First-principles data

GGA-PBEsol gives full-Heusler TaFe2Al in Fm-3m a volume per atom of 12.5 A^3/atom.
r²SCAN predicts that SrAg2SiSSe3 in No. 1 has a volume per atom of 24.4 A^3/atom.
optB88-vdW predicts that Sr2TeI2 in No. 166 has a volume per atom of 42.4 A^3/atom.
r²SCAN-L gives MgLuNO in No. 51 a volume per atom of 13.6 A^3/atom.
LDA gives CdS (cadmium sulphide) in No. 160 a volume per atom of 24.4 A^3/atom. Experimentally, CdS (F-43m) has a volume of 24.81 Å³/atom (diffraction).
MS-B86bl predicts that CrIr2 in No. 69 has a volume per atom of 13.1 A^3/atom.
HSE gives FrScTe2 in No. 194 a volume per atom of 36.8 A^3/atom.
rVV10 gives Pt3TeS4Se in No. 146 a volume per atom of 20.8 A^3/atom.
GGA-PBEsol predicts that LaZrB4 in P6/mmm has a volume per atom of 11.7 A^3/atom.
SevenNet-0 (machine-learned potential) gives YTaN2O in Ima2 a volume per atom of 12.6 A^3/atom.
LDA gives Ga2AlBP4 in No. 156 a volume per atom of 17.7 A^3/atom.
HSE gives LaCd2 in No. 227 a volume per atom of 26.4 A^3/atom.
GGA-PBEsol predicts that BaSr3Zn4O8 in No. 6 has a volume per atom of 14.0 A^3/atom.
GFN1-xTB (tight binding) gives B3AlP2As2 in R3m a volume per atom of 14.6 A^3/atom.
rVV10 predicts that TiWS2Te2 in No. 187 (uniaxial strain ∥ [11-20]: -2%) has a volume per atom of 22.7 A^3/atom.
rVV10 gives HfZr4Se10 in No. 164 a volume per atom of 26.0 A^3/atom.
HSE predicts that LiLaSe2 in No. 166 has a volume per atom of 25.8 A^3/atom.
vdW-DF3-opt2 gives MgZnHfO4 in Cm a volume per atom of 13.0 A^3/atom.
PET-MAD-S 1.6 (machine-learned potential) predicts that YOBr (yttrium oxybromide) in No. 129 has a volume per atom of 20.6 A^3/atom.
r²SCAN gives B3N2As in No. 156 (at 2 GPa) a volume per atom of 8.2 A^3/atom.
PET-OMAD-S (machine-learned potential) predicts that BaMgBiF in No. 129 has a volume per atom of 26.3 A^3/atom.
r²SCAN+SOC predicts that Sn3NbGa2N2 in No. 156 has a volume per atom of 19.4 A^3/atom.
PET-OMat-S (machine-learned potential) predicts that Cd2Sn2P3Sb in No. 5 has a volume per atom of 28.5 A^3/atom.
GGA-PBEsol predicts that SnGe4 in No. 12 has a volume per atom of 25.1 A^3/atom.